DFT results

| crystal | space group | system | functional | remark | result | expt. |
|---|---|---|---|---|---|---|
| Li$_2$Ag$_2$SO | Immm, #71 | - | PBEsol | doubtful: it includes the strain energy of another functional's geometry | ΔH$_f$ -0.82 eV/atom | - |
| EuAg$_3$Au$_2$ | Cmmm, #65 | - | PBEsol | - | V/N 20.2 Å3/atom | - |
| TiO$_2$ | Pnma, #62 | (010) face, 7.5 Å thick | PBEsol | - | CBM depth below vacuum 4.57 eV | TiO2 (rutile, P42/mnm): electron affinity 4 eV (single crystal, derived from Au barrier height, assuming effective mass 9 m0, Au Schottky barrier) |
| MoN | - | (11-20) slab, ~9 Å thick, outermost Mo replaced by Nb | PBEsol | - | density of states within about 0.2 eV of the Fermi energy 0.647 states/eV per atom | - |
| WTa$_2$ | Fmmm, #69 | (010) face, 11.5 Å thick | PBE | - | electron work function 4.47 eV | - |
| Ga$_2$AlN$_3$ | P6$_3$mc, #186 | - | optB88-vdW | - | calculated maximum bandgap in the neighbourhood of the Fermi energy 2.295 eV; calculated HOMO-LUMO energy gap ΔE$_{HL}$ 2.295 eV | Ga2AlN3 (alloy, P63mc): band gap 4.09 eV (film, photoluminescence peak) |
| Nb$_2$CN | R-3m, #166 | (10-10) face, 4.5 Å thick | PBEsol | - | ⟨d$_{NN}$⟩ 2.023 angstrom; slab thickness between the outermost nuclei 3.539 angstrom; closest atom–atom distance 1.969 angstrom | - |
| Co$_2$NiAgAl$_4$ | Pmmm, #47 | Au-on-Co substitution (AuCo) (site 1 of 2), 25% Au doping | PBEsol | - | density of states within about 0.4 eV of the Fermi energy 0.453 states/eV per atom; spin polarization P close to the Fermi level -14.73 %; total spin magnetic moment of the cell 1.535 μB; largest local spin magnetic moment μ$_{spin}$ 0.645 μB | - |
| In$_3$AlN$_4$ | R3m, #160 | neutral In monovacancy (VIn) (site 1 of 3), 32-atom supercell, referenced to the pure elements | PET-OMat-S (machine-learned potential) | - | energy of formation 5.85 eV | - |
| MgZn$_2$Te$_3$ | - | (100) slab, approximately 11 Å thick, {110} in cubic notation | r2SCAN+D3(BJ) | - | CBM depth below vacuum 3.27 eV | - |
| L12 ScIn$_3$ | Pm-3m, #221 | (111) face, 7.7 Å thick | LDA | doubtful: it includes the strain energy of another functional's geometry | surface energy per unit area 0.88 J m⁻² | - |
| Al$_8$SbAs$_5$Bi$_2$ | I-42m, #121 | - | PBE | doubtful | harmonic mean of the directional hole effective masses 0.129 m_0 | - |
| Ge$_3$Si$_3$N$_8$ | P-6, #174 | O-on-N substitution (ON) (next to 3 Ge), sublattice concentration 1/16 | LDA | doubtful | total spin magnetic moment of the cell 0.000 μB; largest local spin magnetic moment μ$_{spin}$ 0.000 μB | - |
| wurtzite CdTe | - | (10-10) face, 4.0 Å thick | HSE06@PBE | - | CBM depth below vacuum 3.46 eV | CdTe (F-43m): electron affinity 4.2 eV |
| CaF2-type CoSi$_2$ | - | (111) face, 15.5 Å thick | rVV10 | - | density of states within about 0.2 eV of the Fermi energy 0.482 states/eV per atom | - |
| Nb3CN2 | Amm2 | neutral N-on-C antisite, 30-atom cell, from the pure elements | PBE | - | energy of formation -1.93 eV | - |